Li₂Ga₂S₂TeSe in C2, no. 5; r2SCAN; hole eff. mass (directional harmonic avg.) 0.525 m0; maximum phonon frequency at Γ (simulation cell) 344.5 cm-1; enthalpy of mixing ΔH_mix from the I212121 end members LiGaSTe and LiGaSSe 3.514 meV/atom
half-Heusler HfRhSb; rSCAN; volume 20.5 Å³/atom
YCd2AsO6 in R3; r2SCAN; E_f -1.97 eV atom⁻¹
SrCd2P2 in P-3m1, on the lattice of CaCd2P2; r2SCAN-L; computed band-gap energy 1.31 eV [observed: SrCd2P2 (P-3m1): band gap = 1.29 eV (a direct gap, at 298 K, by photoluminescence, on a powder)]
Nb₂BC in Amm2, no. 38, using the V₂BC cell parameters; r2SCAN; average nearest-neighbour interatomic distance 1.952 Å; mean bond length between the Nb site and its 7 nearest neighbours 2.220 Å
B3P2Sb in Imm2; HSE03; computed lowest direct band-gap energy E_dir 1.258 eV
YRuPdSi₂ in I4̄m2, no. 119; AM05; E_f -0.97 eV atom⁻¹
Rb2NaLuF6 in I4/m; r2SCAN; volume 16.8 Å³/atom
delta-Pd2Al3 in P-3m1; AM05 (remark: without LO-TO splitting); highest Γ-point phonon frequency 342 cm-1
Sc2CH2 in P-3m1; PBEsol; volume 10.5 Å³/atom
NbSi₂ in Cmcm, no. 63; PBEsol; volume 14.8 Å³/atom [observed: NbSi2 (P6222): volume = 14.60 Å³/atom (diffraction)]
PbGe₇ in I4̄2m, no. 121; r2SCAN+rVV10+SOC; volume 24.5 Å³/atom
Zn3SSeTe in Imm2; PBEsol; B_0 63 GPa
Cu₂CdGeSeSTe₂ in Cm, no. 8; optPBE-vdW; volume 26.1 Å³/atom
RbKCdO2 in I4mm; HSE06+BSE; E_b^exc of the direct-exciton ground state 1.327 eV; photon energy of the first optically allowed exciton resonance 2.288 eV
LaCuSb in I4₁md, no. 109, using the LaPtSb cell parameters; PBEsol; electronic density of states near the Fermi level (within about 0.2 eV) 0.696 states/eV per atom; Drude ħω_p (rms average over x, y and z) 2.558 eV; Drude ħω_p (ab-plane component) 2.816 eV; free-carrier plasma energy in the c direction 1.942 eV; product of resistivity and electron mean free path, averaged over directions 23.35 10⁻¹⁶ Ω m²; basal-plane ρλ 19.37 10⁻¹⁶ Ω m²